AlYS<sub>3</sub> (Pnma, No. 62), (121) slab by DFT (r2SCAN) -> surface energy per unit area 0.62 J/m^2
BaLaAlOsSiO3 (P4/nmm) by DFT (r2SCAN) -> V/N 15.5 Å³ per atom
MgF2 (P2/m) by r2SCAN+rVV10 -> V/N 11.1 Å³ per atom; vs lab value: MgF2 (P42/mnm): volume = 10.73 Å³/atom (diffraction)
AlBe<sub>10</sub>Cl<sub>3</sub>F<sub>20</sub> (C2, No. 5), (21-1) slab by DFT (r2SCAN) -> surface energy per unit area 0.28 J/m^2
Rb6K12Tm5AgV12O48 (No. 12) by DFT (r2SCAN) (remark: 4f moments left out) -> magnetic moment per atom 0.00 μ_B/atom
Cu3Sb (P21/c) by DFT (r2SCAN) -> heat of formation 0.07 eV atom⁻¹; vs lab value: Cu3Sb (phase not stated): formation enthalpy = -2.5 kcal/mol (298 K)
Ba2PtCu2 (Immm) by DFT (r2SCAN) -> V/N 24.4 Å³ per atom
RhSr<sub>2</sub>H<sub>6</sub> (Fm-3m, No. 225) by DFT (r2SCAN) -> V/N 12.2 Å³ per atom